First-principles data

1. ordered Sc4CNSe1.5S0.5 in C2/m, no. 12, biaxially strained by -4.5% in the (001) plane, cell otherwise fixed: MS0 density of states within about 0.4 eV of the Fermi level 0.234 states/eV per atom
2. cubic Laves phase lanthanum dialuminide in Fd-3m, no. 227: AM05 calculated band gap 0.00 eV; vs measured: band gap = 0 eV (a metal, no gap)